| compound | symmetry | case | functional | remark | theoretical band gap [eV] | experiment |
|---|---|---|---|---|---|---|
| Ga2V | P6_222 | - | DFT-HSE06 | - | 0.0 | - |
| AlAsIn3N3 | Pm | - | DFT-r2SCAN | - | 0.0 | - |
| WPt6Ga | P4/mmm | - | HSE03 | - | 0.0 | - |
| Bi2GeSe4 | R-3m | (0001)-plane biaxial strain: +1.6% | DFT-PBEsol | - | 0.0 | - |
| MnO8Sc2Te | Cmmm | (110)-layered antiferromagnetic order | DFT-PBEsol | - | 0.8 | - |
| Mn2CoGe | P4/mmm | -1.5% biaxial strain in the (001) plane | DFT-HSE06 | doubtful: it relaxed to a cell whose proportions differ from the given one's by over 8% | 0.0 | - |
| chalcopyrite CuGaS2 | - | under uniaxial strain of -0.75% in the [100] direction | OFR2 | - | 0.9 | unstrained CuGaS2 (I-42d): band gap 2.4 eV |
| Ge3S4Sn | Pmmm | P = 1 GPa | DFT-PBEsol | - | 0.0 | Ge0.75Sn0.25S (Pnma): band gap 1.4 eV (nanostructure, diffuse reflectance) |
| AlLaO6P2 | R-3m | P = 5 GPa | DFT-HSE06 | - | 4.3 | - |
| Mo5Nb2 | I4/mmm | - | AM05 | - | 0.0 | - |
| Pd2Pt2Rh | C2/m | with the lattice vectors of RhNi2Pt2 | PBEsol+DMFT | - | 0.0 | - |
| CuLaSSb | R-3m | - | DFT-r2SCAN | - | 0.0 | - |